First-principles data

GGA-PBEsol gives hexagonal Nb3AlC2 in P6_3/mmc a bulk modulus of 215 GPa.
r²SCAN+U gives BaCrF7 in P21/c a bulk modulus of 35 GPa.
r²SCAN gives Mg3Cu3Ga8 in Immm a bulk modulus of 78 GPa.
r²SCAN+U predicts that orthorhombic MgW2O6 in Pmn2_1 has a bulk modulus of 141 GPa.
r²SCAN gives hexagonal CaCu5 in P6/mmm a bulk modulus of 104 GPa.
GGA-PBEsol gives monoclinic PbZrO4 in P2/c a bulk modulus of 140 GPa.
r²SCAN+rVV10 predicts that tetragonal NaAcS2 in I4_1/amd has a bulk modulus of 44 GPa.
r²SCAN predicts that triclinic Mn4Al11 in P-1 has a bulk modulus of 93 GPa.
r²SCAN gives orthorhombic Sr4Zn3Si in Pmm2 a bulk modulus of 29 GPa.
r²SCAN+U predicts that orthorhombic LiNiSnO4 in Imma has a bulk modulus of 115 GPa.
r²SCAN+rVV10 gives tetragonal TlGaTe2 (thallium gallium telluride) in I4/mcm a bulk modulus of 29 GPa.
r²SCAN predicts that monoclinic Li3ScCl6 in C2 has a bulk modulus of 21 GPa.
r²SCAN+U gives LiCaCrF6 in P-31c a bulk modulus of 71 GPa.
r²SCAN predicts that orthorhombic Cd2ZnSe2S in Cmc2_1 has a bulk modulus of 59 GPa.
r²SCAN+rVV10 gives trigonal RaMg2Sb2 in P-3m1 a bulk modulus of 40 GPa.
r²SCAN+rVV10 predicts that orthorhombic RbGeBr3 (rubidium germanium bromide) in Pna2_1 has a bulk modulus of 14 GPa.
r²SCAN+U+rVV10 predicts that rhombohedral NiGeO3 in R-3 has a bulk modulus of 221 GPa.
r²SCAN predicts that hexagonal Ti2SiN in P6_3/mmc has a bulk modulus of 194 GPa.
r²SCAN gives BaTiOF4 in Pbcm a bulk modulus of 61 GPa.
r²SCAN predicts that rhombohedral NaYS2 (sodium yttrium sulfide) in R-3m has a bulk modulus of 49 GPa.
r²SCAN+U+rVV10 predicts that triclinic Cu2Zn3O2(AsO4)2 in P-1 has a bulk modulus of 85 GPa.
r²SCAN gives tetragonal LaVO4 in I41/amd a bulk modulus of 115 GPa. In the lab, LaVO4 (I41/amd) shows a bulk modulus of 93 GPa (nanostructure, high-pressure XRD).
r²SCAN predicts that tetragonal Hf3GeO8 in I-42m has a bulk modulus of 229 GPa.
r²SCAN gives cubic KLiBaZnF6 in F-43m a bulk modulus of 71 GPa.
r²SCAN gives SrLaMnSbO6 in P21 a bulk modulus of 144 GPa.
r²SCAN+rVV10 gives zinc-blende ZnSe in F-43m a bulk modulus of 68 GPa. Experiment gives it a bulk modulus of 62.4 GPa (zincblende).
r²SCAN+U+rVV10 predicts that orthorhombic CuSiO3 (copper metasilicate) in Pmma has a bulk modulus of 64 GPa.
r²SCAN predicts that monoclinic K3YF6 (potassium hexafluoroyttrate) in P2_1/c has a bulk modulus of 34 GPa.
r²SCAN predicts that monoclinic NaAgS5 in P2/c has a bulk modulus of 18 GPa.
r²SCAN predicts that ZnTi5N6 in C2/m has a bulk modulus of 279 GPa.
r²SCAN predicts that orthorhombic HfTi2N in Cmmm has a bulk modulus of 157 GPa.
r²SCAN+U+rVV10 gives orthorhombic Ra2Cu2O5 in Pna2_1 a bulk modulus of 43 GPa.